When Li2MnCl4 [Cmmm] is calculated with DFT (PBE), the net moment is 0.7 μB/atom. Measurements on ZrO2 (P21/c) find a formation enthalpy of -1100.6 kJ/mol (monoclinic, 298 K). When monoclinic zirconium dioxide is calculated with DFT-LDA (remark: doubtful: it includes the strain energy of another functional's geometry), the energy of formation is -3.8 eV/atom. We ran DFT (PBEsol) on Mg4HfSnO8 [C2/m] and found that its volume is 12 Å³/atom. We ran PET-MAD-S 1.6 (machine-learned potential) on dihafnium nitride (Hf2N) [P4_2/mnm] (pressurized to 4 GPa) and found that its volume is 15 Å³/atom. We ran rSCAN on TiSi3O8 [C2] (remark: doubtful: it includes the strain energy of another functional's geometry) and found that its energy of formation is -3.1 eV/atom. When SrMoN2 [P4/nmm] (pressurized to 20 GPa) is calculated with TPSS, the net moment is 0.2 μB/atom. When cubic cesium tin tribromide [Pm-3m] ((111) in-plane biaxial strain of +1.2%) is calculated with DFT (PBEsol), the energy relative to the unstrained cell is 0.780 meV/atom and the mean in-plane stress, positive in tension is 0.274 GPa. Measurements on ZnSnO3 (phase not stated) find a band gap of 3.5 eV (1e+20 carriers per cm³). When zinc metastannate (ZnSnO3) [P2/c] ((001) in-plane biaxial strain of -1%) is calculated with HSEsol, the calculated band gap is 0.8 eV. Experiment gives NaBr (Fm-3m) a volume of 26.64 Å³/atom (diffraction). We ran PW91 on rock-salt sodium bromide [Fm-3m] and found that its volume is 28 Å³/atom. When orthorhombic TiNiSi is calculated with DFT (PBEsol), the density of states within about 0.4 eV of the Fermi level is 0.528 states/eV per atom. When ordered Si0.5Ge0.25Sn0.25 [R3m] is calculated with SevenNet-l3i5 (machine-learned potential), the energy of formation is 0.1 eV/atom. We ran DFT (PBEsol) on Ir2PtNiSi4 [Pm] (-3% biaxial strain in the (001) plane) and found that its volume is 13 Å³/atom.